DFT results

formula; space group; method; volume [Å³/atom]; experimental value
Ag₂CdGeTe₄; Pc; r²SCAN; 32.3; -
PdSe2; C2/c; HSE06; 21.2; PdSe2 (Pbca): volume 21.20 Å³/atom (diffraction)
full-Heusler Ba₂AuSb; -; r2SCAN+rVV10; 34.6; -
Na₄Pd₂O; I4/mmm; r²SCAN; 16.1; -